rock-salt silicon carbide (Fm-3m), (001)-oriented surface, film thickness 16.2 Å; LDA; average DOS within approximately ±0.2 eV of the Fermi level 0.204 states/eV per atom
ordered Hf0.5Zr0.5N (I4_1/amd), (001)-oriented surface, film thickness 9.0 Å; PBE; average DOS within approximately ±0.2 eV of the Fermi level 0.381 states/eV per atom
LiInO2 (I41/amd); PBE; lattice constant a 4.375 angstrom; unit cell dimension c 9.521 angstrom [experimental value: a = 4.312, c = 9.342 Å (single crystal, diffraction)]
SnSi4C2Ge3 (Cm); PBEsol; V/N 17 Å³ per atom
Tl3VSe3S (R3m); MACE-MPA-0 (machine-learned potential); V/N 29 Å³ per atom
CoNiAl2 intermetallic (I4/mmm), (100)-oriented surface, film thickness 8.1 Å; PBE; average nearest-neighbor distance 2.443 angstrom; slab thickness between the outermost nuclei 6.343 angstrom; smallest interatomic separation 2.396 angstrom
wurtzite lithium bromide, (10-10)-oriented surface, film thickness 14.3 Å; HSE06; ionization potential (IP) 7.9 eV
rock-salt InN (Fm-3m), (110) surface, 6.6 Å film; LDA; average DOS within approximately ±0.2 eV of the Fermi level 0.189 states/eV per atom
Co2PtCu2Al5 intermetallic (P4mm), neutral Al vacancy (V_Al) (site 1 of 5), cell size N_atoms = 40; PBEsol; average DOS within approximately ±0.4 eV of the Fermi level 0.433 states/eV per atom
PbSiGe2 (R3m), (11-20)-oriented surface, film thickness 10.6 Å; LDA; average DOS within approximately ±0.2 eV of the Fermi level 0.345 states/eV per atom
BN (P-6m2), sheet, 2 layers; r2SCAN+rVV10; hole effective mass (harmonic mean over directions) 1.465 m_e
In3P2As (P3m1), neutral In on the P site (In_P) (site 2 of 4), 36-atom cell, chemical potentials of the pure elements; LDA (remark: doubtful); defect formation energy 2.3 eV
Ag3Au2CuSn6 intermetallic (R-3); PBEsol; ΔEf -0.1 eV/atom
B2TaNbO8 (I-4m2); PBEsol; calculated density 6.631 g/cm³; average nearest-neighbor distance 1.565 angstrom; lattice constant a 6.222 angstrom; unit cell dimension c 5.478 angstrom; mean interatomic distance between niobium and its 8 nearest neighbouring atoms 2.069 angstrom; mean interatomic distance between tantalum and its 8 nearest neighbouring atoms 2.068 angstrom
Cs2CuNbSe4 (Fddd), (100) surface, 5.7 Å film; PBEsol; average nearest-neighbor distance 2.656 angstrom; slab thickness between the outermost nuclei 6.394 angstrom; smallest interatomic separation 2.273 angstrom
tungsten dinitride (Fd-3m), substitutional Ge on the N site (Ge_N), 1 out of 16; PBEsol (remark: doubtful); net μ_spin per cell 0.210 Bohr magnetons; maximum local spin moment 0.038 Bohr magnetons